Computed values

| compound | symmetry | system | lab value | functional | remark | result |
|---|---|---|---|---|---|---|
| rock-salt HfB | Fm-3m | - | - | PBE+SOC | - | V/N 14 Å³ per atom |
| Ga2AlAs2Sb | I-4m2 | - | - | rSCAN | - | CBM effective mass 0.06 mₑ |
| intermetallic TiTaW2 | P4mm | - | - | PET-OMat-S (machine-learned potential) | - | elastic stiffness coefficient c44 58.03 GPa; Poisson's ratio (Voigt–Reuss–Hill average) 0.367; polycrystalline longitudinal sound velocity 4.308 km s⁻¹; aggregate shear-wave velocity V_S 1.976 km s⁻¹; Debye temperature (elastic) 259.1 K |
| Al2NP | P3m1 | - | - | DFT-PBE | - | bulk modulus B_0 111 GPa |
| LaAuGe | P63mc | at 2 GPa | - | DFT-PBEsol | doubtful | electronic density of states near the Fermi level (within about 0.2 eV) 0.157 states/eV per atom |
| Lu2InN3 (lutetium indium nitride) | P-3m1 | - | - | DFT (LDA) | - | direction-averaged hole mass m_h (harmonic mean) 0.394 mₑ |
| intermetallic NiAg2Al | F-43m | same cell size and shape as NiCu2Al | - | DFT-PBEsol | - | electronic density of states near the Fermi level (within about 0.2 eV) 0.326 states/eV per atom; average Fermi velocity 10.06 10⁵ m/s; elastic stiffness coefficient c11 380.8 GPa; elastic stiffness coefficient c12 385.1 GPa; elastic stiffness coefficient c44 137.0 GPa; maximum local spin moment 0.000 μB |
| NaPd | Fd-3m | - | - | DFT (r2SCAN) | doubtful | electronic density of states near the Fermi level (within about 0.2 eV) 0.329 states/eV per atom |
| AlP3N4 | P-43m | - | - | MS2 | - | electronic density of states near the Fermi level (within about 0.2 eV) 0.304 states/eV per atom |
| rock-salt yttrium arsenide | - | - | density = 5.59 g/cm³ (298 K), a = 5.786 Å (NaCl type) | DFT-PBEsol | - | mass per unit volume 5.728 g/cm^3; mean nearest-neighbor separation 2.874 Å; lattice constant a 5.749 Å; ⟨d⟩ from the As site to its 6 NNs 2.874 Å |
| HfMoSi (hafnium molybdenum silicide) | P3m1 | - | - | DFT-PBEsol | - | formation enthalpy -0.1 eV atom⁻¹ |
| WRuSi (tungsten ruthenium silicide) | F-43m | - | - | rev-vdW-DF2 | - | formation enthalpy -0.1 eV atom⁻¹ |
| intermetallic AgCuRu | P3m1 | - | - | DFT (r2SCAN) | - | formation enthalpy 0.4 eV atom⁻¹ |
| c-boron arsenide | - | - | smallest direct gap = 4.12 eV (zinc blende, 300 K, spectroscopic ellipsometry) | hybrid DFT (HSE06) | - | computed minimum direct energy gap 4.181 eV |
| copper aluminum diselenide | R-3m | - | CuAlSe2 (I-42d): volume = 21.54 Å³/atom (diffraction) | PBEsol+D3 | - | V/N 21 Å³ per atom |
| VTaNbC3 (vanadium tantalum niobium carbide) | I4mm | - | - | MACE-MPA-0 (machine-learned potential) | - | Hill-averaged shear modulus G_H 190.9 GPa; VRH-averaged elastic modulus E 477.1 GPa; elastic stiffness coefficient c11 585.8 GPa; elastic stiffness coefficient c12 254.1 GPa; elastic stiffness coefficient c13 141.8 GPa; elastic stiffness coefficient c33 612.7 GPa |
| intermetallic WCo2Al | P4/mmm | - | - | DFT (LDA) | - | electronic density of states near the Fermi level (within about 0.2 eV) 0.431 states/eV per atom; average Fermi velocity 4.030 10⁵ m/s |
| intermetallic PtCu | P-6m2 | same cell size and shape as AlCu | - | DFT (r2SCAN) | doubtful | electronic density of states near the Fermi level (within about 0.2 eV) 0.416 states/eV per atom |
| antifluorite Mg2Sn | Fm-3m | at 2 GPa | Mg2Sn (antifluorite, Fm-3m) at ambient pressure: band gap = 0.35 eV | DFT-PBEsol | - | computed electronic band gap 0.0 eV |
| BaPbMo2O8 | I-4 | - | - | DFT-PBEsol | - | CBM effective mass 1.29 mₑ |
| GaAl3N4 | P-4m2 | +3% uniaxial strain along [001] | GaAl3N4 (alloy, P63mc): band gap = 5.2 eV (film, doped, 295 K, photoluminescence) | DFT-PBEsol | - | computed minimum direct energy gap 3.196 eV |
| RuTe2 | Pa-3 | - | highest zone-centre phonon = 247 cm⁻¹ (single crystal, 80 K, far-infrared reflectance peak) | PET-OMAD-S (machine-learned potential) | without LO-TO splitting | highest-frequency Γ mode without LO–TO splitting 224 cm-1 |
| 2H-LiNbS2 | - | at 12 GPa | - | DFT (LDA) | - | CBM effective mass 0.46 mₑ |
| Li2CN2 | I4/mmm | +1.8% shear strain between [100] and [001] | - | DFT-PBEsol | - | mean nearest-neighbor separation 1.563 Å; shortest center-to-vertex distance in the N coordination polyhedron 1.235 Å; d_max from N to its first coordination shell 1.235 Å |
| alpha-quartz SiO2 | P3121 | -1.5% biaxial strain in the (0001) plane | - | DFT-PBEsol | - | strain energy 1.974 meV atom⁻¹; mean in-plane stress (negative in compression) -1.242 GPa |
| zinc-blende GaP | F-43m | +2.4% biaxial strain in the (001) plane | unstrained GaP (F-43m): hole mass = 0.6 m_e (weighted average) | PBE+D3(BJ) | - | direction-averaged hole mass m_h (harmonic mean) 0.186 mₑ; strain energy 9.717 meV atom⁻¹; mean in-plane stress (negative in compression) 3.064 GPa |
| ordered Sc0.5Al0.5N | P-4m2 | -2.4% equibiaxial strain in (001), other strain components zero | - | PET-MAD-S 1.6+D3(BJ) (machine-learned potential) | without LO-TO splitting | highest-frequency Γ mode without LO–TO splitting 737 cm-1 |
| AlB2-type scandium diboride | - | - | volume = 10.08 Å³/atom (diffraction) | DFT-PBE | - | V/N 10 Å³ per atom |
| rock-salt lead selenide | - | - | linear thermal expansion coefficient = 19.4 10⁻⁶/K (295 K), Grüneisen parameter = 1.65 (NaCl type) | DFT-PBEsol | doubtful | average linear thermal expansion coefficient at room temperature 19.69 ×10⁻⁶ K⁻¹; thermodynamic Grüneisen parameter γ_th at room temperature 2.211 |
| lanthanum arsenide | Fm-3m | same cell size and shape as LaP | - | SCAN | doubtful | electronic density of states near the Fermi level (within about 0.2 eV) 0.055 states/eV per atom |
| hcp silver | P63/mmc | +2% uniaxial deformation along [1-100] | unstrained Ag (P63/mmc): volume = 17.81 Å³/atom (diffraction) | CHGNet 0.3.0 (machine-learned potential) | - | V/N 18 Å³ per atom |
| tetragonal platinum(II) sulfide | - | -0.5% uniaxial deformation along [001] | unstrained PtS (P42/mmc): volume = 18.36 Å³/atom (diffraction) | optB88-vdW | - | V/N 19 Å³ per atom |